First-principles data

In the lab, BaSO4 (Pnma) shows a volume of 14.45 Å³/atom (diffraction). Calculations on BaSO4 (P-43m) with DFT (r2SCAN) yield a volume of 16.8 Å^3/atom.